{"compound": "MgHgS2", "space_group": "R3m, no. 160", "system": "+3% biaxial strain in the (0001) plane", "method": "DFT (r2SCAN)", "mean atomic volume [Å^3/atom]": 25}
{"compound": "hexagonal GeSb2Te4", "space_group": "R-3m", "system": "+3.6% shear strain between [11-20] and [1-100]", "method": "DFT-PBE", "strain energy per atom [meV atom⁻¹]": 2.065, "shear stress τ [GPa]": 0.554}
{"compound": "cubic Cs3Sb", "system": "+2.4% biaxial strain in the (110) plane, other dimensions held", "method": "DFT-PBE", "remark": "without LO-TO splitting", "highest phonon wavenumber at q = 0 (without LO–TO splitting) [cm-1]": 63}
{"compound": "Mg2CdZnO4", "space_group": "P4/mmm, no. 123", "system": "+1% biaxial strain in the (110) plane", "method": "PBE+D3", "theoretical band-gap energy [eV]": 0.2}
{"compound": "ScSb", "space_group": "Fm-3m, no. 225", "system": "on the lattice of ScSe", "method": "DFT-PBE", "nearest-neighbor distance averaged over all atoms [angstrom]": 2.741, "average of the 6 shortest interatomic distances from the Sb site [angstrom]": 2.741}
{"compound": "Sn2PbSiO8", "space_group": "P2, no. 3", "method": "SevenNet-0 (machine-learned potential)", "G_VRH [GPa]": 61.23, "aggregate Young's modulus Y (VRH) [GPa]": 164.7, "Poisson's ratio from the Hill-averaged bulk and shear moduli": 0.345, "speed of sound (longitudinal, polycrystalline) [km/s]": 6.016, "polycrystalline transverse sound velocity [km/s]": 2.925, "Debye temperature from elastic constants [K]": 432.1}
{"compound": "cubic perovskite KMgF3", "method": "HSE06@PBE", "theoretical band-gap energy [eV]": 9.5}
{"compound": "WReSe4", "space_group": "P-6m2, no. 187", "method": "DFT (LDA)", "near-Fermi-level density of states (DOS, window half-width ≈ 0.2 eV) [states/eV per atom]": 0.556}
{"compound": "Tl2InBiF6", "space_group": "Fm-3m, no. 225", "method": "DFT-PBEsol", "theoretical Eg (direct) [eV]": 1.316}
{"compound": "WTi2", "space_group": "I4/mmm, no. 139", "system": "-1.5% biaxial strain in the (001) plane", "method": "EAM (force field)", "remark": "doubtful: it relaxed to a cell whose proportions differ from the given one's by over 8%", "strain energy per atom [meV atom⁻¹]": 2.709, "mean in-plane stress σ∥ (positive = tensile) [GPa]": -1.405}
{"compound": "Al3As2Sb", "space_group": "I-4m2, no. 119", "method": "PET-MAD-S 1.6 (machine-learned potential)", "mean atomic volume [Å^3/atom]": 25}
{"compound": "B2 TiRu", "space_group": "Pm-3m", "method": "AM05", "mean atomic volume [Å^3/atom]": 14, "experimental value": "volume = 14.42 Å³/atom (diffraction)"}
{"compound": "AlCu2InO4", "space_group": "P-3m1, no. 164", "system": "-2.4% biaxial strain in the (0001) plane, other dimensions held", "method": "DFT-PBEsol", "lowest zone-center optical phonon frequency (negative if imaginary) [cm-1]": 42.08}
{"compound": "BaPbZr2O6", "space_group": "Pmm2, no. 25", "method": "DFT (LDA)", "remark": "doubtful", "mh* (harmonic average over directions) [m_0]": 1.633}
{"compound": "BaAl2SnO6", "space_group": "P4/mmm", "method": "MACE-MPA-0 (machine-learned potential)", "remark": "without LO-TO splitting", "highest phonon wavenumber at q = 0 (without LO–TO splitting) [cm-1]": 741}
{"compound": "Hf4S7Se", "space_group": "P3m1", "system": "-0.75% biaxial strain in the (0001) plane", "method": "PBE+D3(BJ)", "lattice parameter along the a axis [angstrom]": 7.184, "cell length c [angstrom]": 5.843, "theoretical density [g/cm3]": 6.469, "nearest-neighbor distance averaged over all atoms [angstrom]": 2.542, "smallest first-neighbour distance of sulfur [angstrom]": 2.529, "longest center-to-vertex distance in the S coordination polyhedron [angstrom]": 2.543}